Simulation summary

MgGeN2 (R-3m) (+1% uniaxial strain along [11-20]) was studied in PBEsol+D3, where its mean atomic volume equals 9.6 Å³/atom.

Hf2 N3 Y1 (P-3m1) (-1% uniaxial strain along [0001]) was studied in DFT-r2SCAN, where its mean ε_trans equals 0.243 %.

Cd2 Mg1 S3 (P3m1) (-2% biaxial strain in the (0001) plane) was studied in DFT-PBEsol (remark: without LO-TO splitting), where its highest Γ-point phonon frequency equals 379 cm⁻¹.

Lu1 Rb1 S2 (P63/mmc) was studied in DFT-HSE06, where its mean atomic volume equals 26.5 Å³/atom. In the lab, Lu1 Rb1 S2 (R-3m) shows a volume of 26.25 Å³/atom (293 K, diffraction).

Sc2S2Te (Immm) was studied in MACE-MPA-0 (machine-learned potential) (remark: without LO-TO splitting), where its highest Γ-point phonon frequency equals 275 cm⁻¹.

Al6 Y1 Zr2 (P6/mmm) was studied in r2SCAN+SOC, where its formation energy per atom equals -0.51 eV atom⁻¹.

Within DFT (LDA), beta-Sn (-2% biaxial strain in the (110) plane) is found to have a wavenumber of the lowest-lying optical phonon at the Brillouin zone centre (negative if imaginary) of 44.35 cm⁻¹.

RbMgBi (P4/nmm) was studied in DFT-HSE06, where its a equals 4.972 Å, its cell length c equals 8.756 Å, its crystal density equals 4.890 g/cm³, its average nearest-neighbour interatomic distance equals 3.260 Å and its average distance from Rb to its 9 nearest neighbors equals 3.869 Å.

Cs1 I3 Li2 (P-4m2) (at 4 GPa) was studied in r2SCAN+D4 (remark: without LO-TO splitting), where its highest Γ-point phonon frequency equals 399 cm⁻¹.

Within DFT-HSE06, LaMn2Al2C (P4/mmm) is found to have a computed E_g of 0.00 eV.

Co5 Si1 (Cmmm) was studied in DFT-r2SCAN (remark: doubtful), where its arithmetic mean of the Voigt and Reuss shear moduli equals 68.69 GPa, its Young's modulus (Voigt–Reuss–Hill average) equals 183.1 GPa, its ν_H equals 0.333, its longitudinal sound speed in the polycrystalline material equals 5.784 km s⁻¹, its S-wave velocity of the polycrystalline material equals 2.894 km s⁻¹ and its Debye temperature from elastic constants equals 436.0 K.

Within MS-PBEl, Ag1 Ga1 Y1 (P63/mmc) is found to have a computed E_g of 0.00 eV.

Ba1 Ca2 Zn2 (Cmmm) was studied in DFT-r2SCAN, where its mean atomic volume equals 33.6 Å³/atom.

Hf3 Mg1 O4 (Pm-3m) (on the lattice of MgHf3N4) was studied in DFT-HSE06, where its computed E_g equals 0.00 eV.

Al5 Cu1 Y3 (P-62m) was studied in PET-MAD-S 1.6 (machine-learned potential), where its bulk elastic modulus equals 72 GPa.

Within DFT-r2SCAN, Co1 Cu2 S4 Si1 (Pc) (remark: not the ground state; doubtful) is found to have an effective mass of electrons of 1.93 m_0.

Ga1 P1 S2 Se2 (C2) was studied in DFT-PBEsol, where its effective mass of electrons equals 0.64 m_0.

Within MS2, halite (NaCl) (remark: doubtful: it includes the strain energy of another functional's geometry) is found to have a formation energy per atom of -1.93 eV atom⁻¹. In the lab, it shows a formation enthalpy of -411.2 kJ/mol (298 K, Kubaschewski thermochemical tables).

Within DFT-HSE06, Ga1 In4 P3 Sb2 (R3m) is found to have a formation energy per atom of -0.21 eV atom⁻¹.

Within PBEsol+SOC, Fe1 K1 O6 Sc2 (R-3) (on the lattice of KLa2FeO6) is found to have a total magnetic moment per atom of 0.30 μ_B/atom.

Sr2RuAlO6 (Fm-3m) was studied in WC (remark: not the ground state), where its total magnetic moment per atom equals 0.26 μ_B/atom.

Ba3 Ge1 O1 (Pm-3m) was studied in DFT-PBEsol, where its bulk elastic modulus equals 42 GPa.

LiGaSeS (I212121) (+1.5% biaxial strain in the (001) plane) was studied in DFT-r2SCAN, where its energy relative to the unstrained structure equals 1.262 meV/atom and its mean biaxial stress (tension positive) equals 0.611 GPa.

Within DD-r2SCANH, B1 P1 Si2 (I-42d) is found to have a computed minimum direct energy gap of 0.990 eV.

Ge1 Si1 Ta2 Zr2 (Imma) was studied in DFT-r2SCAN, where its formation energy per atom equals -0.73 eV atom⁻¹.

Within rMS-RPBEl, Ge1 Lu1 Ni4 (F-43m) is found to have a formation energy per atom of -0.36 eV atom⁻¹.

Al3 Cd2 In1 O8 (R-3m) was studied in DFT-PBEsol, where its effective mass of electrons equals 0.26 m_0.

CdGa4Bi4Te (R3m) (+3% biaxial strain in the (11-20) plane, other dimensions held) was studied in HISS+SOC, where its energy relative to the unstrained structure equals 17.24 meV/atom and its mean biaxial stress (tension positive) equals 2.521 GPa.

InSiS3 (P-31m) was studied in rVV10, where its mean atomic volume equals 22.5 Å³/atom.

zircon-type LuVO4 (I41/amd) (-1% uniaxial strain along [110]) was studied in DFT-PBEsol, where its mean atomic volume equals 12.6 Å³/atom. Experimentally, unstrained LuVO4 (I41/amd) has a volume of 12.80 Å³/atom (298 K, diffraction).

Within DFT-r2SCAN, Be1 Mn1 O4 Zn2 (I-42m) (-2.4% uniaxial strain along [110]) (remark: without LO-TO splitting) is found to have a highest Γ-point phonon frequency of 675 cm⁻¹.

Nb1 S1 Se3 W1 (P3m1) was studied in optPBE-vdW, where its stiffness matrix element C33 equals 39.97 GPa, its stiffness matrix element C44 equals 7.88 GPa and its ν_H equals 0.259.